Crystal	Space group	experiment	Functional	Remark	Highest-frequency Γ mode without LO–TO splitting [cm-1]
RuSeS	P2$_{1}$3, No. 198	-	r2SCAN meta-GGA	without LO-TO splitting	368
V7S8	P-1	-	PBEsol+U	without LO-TO splitting	365
KAuO2	Pmmm	-	r2SCAN meta-GGA	without LO-TO splitting	582
hexagonal YPO$_{4}$	-	YPO4 (I41/amd): highest zone-centre phonon = 1058 cm⁻¹ (Raman)	r2SCAN meta-GGA	without LO-TO splitting	1129
LiRbSO$_{4}$	P2$_{1}$/c, No. 14	-	r2SCAN meta-GGA	without LO-TO splitting	1193
LaGe$_{5}$	Immm, No. 71	-	r2SCAN meta-GGA	without LO-TO splitting	221
Cu2 Hf1 S1 Se1 Te1	C2/m, #12	-	r2SCAN meta-GGA	without LO-TO splitting	308
Ca2ZnMoN4	Pmn21	-	r2SCAN meta-GGA	without LO-TO splitting	884
V$_{5}$Nd$_{4}$Si$_{4}$O$_{22}$	P-1, No. 2	-	r²SCAN+U	has imaginary modes; without LO-TO splitting	1154
SrLaCuAlO5	Pbcm	-	r2SCAN meta-GGA	has imaginary modes; without LO-TO splitting	920
BiNb$_{3}$	Pm-3n, No. 223	-	r2SCAN meta-GGA	without LO-TO splitting	216
Ga$_{5}$CuO$_{8}$	F-43m, No. 216	-	r2SCAN meta-GGA	without LO-TO splitting	698
Ca3Mg2Cu2P4	P-3m1	-	r2SCAN meta-GGA	without LO-TO splitting	365
weberite-type TaDy$_{3}$O$_{7}$	C222$_{1}$, No. 20	-	r2SCAN meta-GGA	without LO-TO splitting	892
TiMnO$_{3}$	Pnma, No. 62	TiMnO3 (ilmenite, R-3): highest zone-centre phonon = 684 cm⁻¹ (ceramic, 300 K, Raman spectroscopy)	r²SCAN+U	has imaginary modes; without LO-TO splitting	775
AgGdBaS$_{3}$	Cmcm, No. 63	-	r²SCAN+rVV10	without LO-TO splitting	288
InCo$_{4}$CuSe$_{8}$	F-43m, No. 216	-	r2SCAN meta-GGA	without LO-TO splitting	293
Cs2TlCl5	Pnma	-	r²SCAN+rVV10	has imaginary modes; without LO-TO splitting	276
CoLaSi$_{3}$	I4mm, No. 107	-	r2SCAN meta-GGA	without LO-TO splitting	353
AlAgSi$_{3}$O$_{8}$	P-1, No. 2	-	r2SCAN meta-GGA	without LO-TO splitting	1170
BaCuInSe3	#63	-	r²SCAN+rVV10	without LO-TO splitting	187
monoclinic As$_{2}$Te$_{3}$	-	highest zone-centre phonon = 200 cm⁻¹ (alpha, monoclinic, powder, 300 K, Raman spectroscopy)	r²SCAN+rVV10	without LO-TO splitting	203
Pd$_{2}$OF$_{2}$	I4$_{1}$/amd, No. 141	-	r2SCAN meta-GGA	without LO-TO splitting	695
PtBaF	R-3m, No. 166	-	r2SCAN meta-GGA	without LO-TO splitting	242
NiRbBr$_{3}$	P6$_{3}$/mmc, No. 194	-	r²SCAN+U+rVV10	without LO-TO splitting	226
Al$_{2}$YGe$_{2}$	P-3m1, No. 164	-	r2SCAN meta-GGA	without LO-TO splitting	301
Yb4OCl6	P63mc	-	r2SCAN meta-GGA	without LO-TO splitting	412
orthorhombic MgGeN$_{2}$	-	-	r2SCAN meta-GGA	without LO-TO splitting	793
Al$_{2}$MgCl$_{8}$	C2/c, No. 15	-	r²SCAN+rVV10	without LO-TO splitting	551
YBiO4	I41/a	-	r2SCAN meta-GGA	has imaginary modes; without LO-TO splitting	634
CrSnO(BO3)	Pnma	-	r²SCAN+U	without LO-TO splitting	1340
Mo3Te4Se2	P3m1	-	r²SCAN+rVV10	without LO-TO splitting	337